Calculated properties

When Tl2MgCaBr5Cl (P1, triclinic) is calculated with evGW@r²SCAN, the theoretical VBM–CBM gap is 6.33 eV.
We ran HSE on PtRh2Mo3 (P3m1, trigonal) and found that its theoretical VBM–CBM gap is 0.00 eV.
When GeGa2O4 (Ama2, orthorhombic) (biaxially strained by +2% in the (010) plane, cell otherwise fixed) is calculated with HSE12, the theoretical VBM–CBM gap is 4.90 eV.
We ran r²SCAN+D3(BJ)-ATM+SOC on GaSrBaGe (Amm2, orthorhombic) and found that its theoretical VBM–CBM gap is 0.00 eV.
We ran LDA on NiLaP (I41md, tetragonal) (in the LaNiAs lattice) and found that its theoretical VBM–CBM gap is 0.00 eV.
We ran HSE12s on Al2Ru3Mo (P4/mmm, tetragonal) and found that its theoretical VBM–CBM gap is 0.00 eV.
We ran vdW-DF3-opt1 on PbSn2Si5 (P-42m, tetragonal) (-0.75% uniaxial strain parallel to [001]) and found that its theoretical VBM–CBM gap is 0.00 eV.
We ran HSE on Al3InAs2Sb2 (R3m, rhombohedral) and found that its theoretical VBM–CBM gap is 1.09 eV.
We ran r²SCAN on ScBrI2 (P21/m, monoclinic) and found that its theoretical VBM–CBM gap is 1.96 eV.
We ran evGW0@r²SCAN on Al4S4TeSe (Imm2, orthorhombic) and found that its theoretical VBM–CBM gap is 4.40 eV.
When vulcanite cupric telluride (Pmmn, orthorhombic) (biaxially strained by +4.5% in the (001) plane, cell otherwise fixed) is calculated with HSE06+D3(BJ), the theoretical VBM–CBM gap is 0.00 eV.
We ran DD-RSH-CAM on AgAlS2 (P3m1) and found that its theoretical VBM–CBM gap is 3.00 eV. Experimentally, AgAlS2 (I-42d) has a band gap of 3.19 eV (single crystal, 300 K, thermoreflectance).
When Cs6Te2SeS (P3, trigonal) is calculated with DD-PBE0, the theoretical VBM–CBM gap is 3.40 eV.
When Cs4Sr4AsPBi2 (I4mm, tetragonal) is calculated with HSEsol, the theoretical VBM–CBM gap is 1.53 eV.
We ran DD-RSH-CAM on TiHf2S6 (P-3m1, trigonal) (biaxially strained by +2% in the (0001) plane, cell otherwise fixed) and found that its theoretical VBM–CBM gap is 1.68 eV.
We ran r²SCAN on CsNa2BN2 (I4/mmm) and found that its theoretical VBM–CBM gap is 3.04 eV.
When Na3Ta2NbO9 (Cmmm) is calculated with r²SCANh, the theoretical VBM–CBM gap is 3.31 eV.
We ran GGA-PBEsol on Sn2Mn2S3Te (Pm) and found that its theoretical VBM–CBM gap is 0.19 eV.
We ran DSH+SOC on CdNaKS2 (P2/c, monoclinic) and found that its theoretical VBM–CBM gap is 3.92 eV.
When LiCuPt2 (Fm-3m, cubic) is calculated with GGA-PBEsol, the theoretical VBM–CBM gap is 0.00 eV.
We ran HSE on CuScGeS4 (I-4) and found that its theoretical VBM–CBM gap is 2.43 eV.
We ran AM05 on Al5CoTaTi (P4/mmm, tetragonal) (remark: not the ground state) and found that its theoretical VBM–CBM gap is 0.00 eV.
We ran HSE on Cd5SSeTe3 (R3m, rhombohedral) (uniaxially strained by +1.6% along [0001], zero transverse strain) and found that its theoretical VBM–CBM gap is 0.91 eV.
We ran HSE12s on Zn2Cd2SSe2Te (Amm2) and found that its theoretical VBM–CBM gap is 1.49 eV.
When cubic zinc(II) sulfide (-3% uniaxial strain parallel to [001]) is calculated with r²SCANh, the theoretical VBM–CBM gap is 3.32 eV. Experiment gives unstrained ZnS (zincblende, F-43m) a band gap of 3.68 eV (300 K).
When LaRuIn5 (P4/mmm) is calculated with HSE, the theoretical VBM–CBM gap is 0.00 eV.
When ordered Sn0.375Ge0.625 (Cm, monoclinic) ((001)-plane biaxial strain: +3%) is calculated with GGA-PBEsol, the theoretical VBM–CBM gap is 0.00 eV.
We ran HSE06+D3 on AuBO2 (C2/c, monoclinic) and found that its theoretical VBM–CBM gap is 3.10 eV.
We ran HSE on NiLaSb2 (P4/nmm, tetragonal) and found that its theoretical VBM–CBM gap is 0.00 eV.
We ran HSE on Zn2ZrTiO6 (R3) and found that its theoretical VBM–CBM gap is 4.92 eV.
When SrAl4O7 (strontium dialuminate) (C2/c, monoclinic) (+1% uniaxial strain parallel to [010]) is calculated with HSE, the theoretical VBM–CBM gap is 5.48 eV. Experiment gives SrAl4O7 (C2/c) an optical gap of 5.11 eV (powder, doped with 15% Dy3+, combustion synthesis, UV absorption).
We ran HSE06+D3(BJ) on SnHf2S2Se4 (P3m1, trigonal) and found that its theoretical VBM–CBM gap is 0.92 eV.